Calculations on KLaTi2O6 (Amm2, orthorhombic) with PBE yield a volume per atom of 12.3 Å³/atom. As measured, unstrained MgSiO3 (R-3) has a highest zone-centre phonon of 802 cm⁻¹ (powder, 293 K, Raman spectroscopy). With PBE, we obtain for MgSiO3 (C2/m, monoclinic) (+2.25% uniaxial strain parallel to [010]) (remark: without LO-TO splitting) a maximum zone-center phonon frequency (no LO-TO splitting) of 1000 1/cm. Calculations on RuCo3Si4 (R3, rhombohedral) (+1% uniaxial strain parallel to [1-100]) with PBEsol yield a calculated energy gap of 0.00 eV. Calculations on CdZnGe4O10 (Amm2, orthorhombic) (constrained to the CdZnSn4O10 lattice) with vdW-DF-cx yield a density of states N(E) averaged over approximately EF ± 0.4 eV of 0.308 states/eV per atom. With PBE, we obtain for Ba3SrNb2O9 (P63/mmc, hexagonal) a harmonic mean of the directional hole effective masses of 2.364 m_0. Calculations on ScCu2GaO4 (P-3m1, trigonal) (constrained to the ScCu2InO4 lattice) with LDA (remark: without LO-TO splitting) yield a maximum zone-center phonon frequency (no LO-TO splitting) of 701 1/cm. Calculations on Sn2Cu5Te7 (C2, monoclinic) (-3% uniaxial strain parallel to [001]) with PBEsol yield a calculated energy gap of 0.00 eV. With AM05, we obtain for CoAu (R-3m, rhombohedral) a formation energy of 0.40 eV per atom. With PBE, we obtain for ZrTa2Ni3Si6 (Immm) a volume per atom of 13.7 Å³/atom. With LDA, we obtain for TlAlPAs (Pmm2, orthorhombic) a calculated minimum direct energy gap of 0.154 eV. Calculations on Ti3Ta3Al2C4 (P-3m1, trigonal) with PBE yield a formation energy of -0.72 eV per atom. Calculations on Pb2HfTiO6 (Imm2, orthorhombic) with PBEsol yield a calculated minimum direct energy gap of 2.715 eV.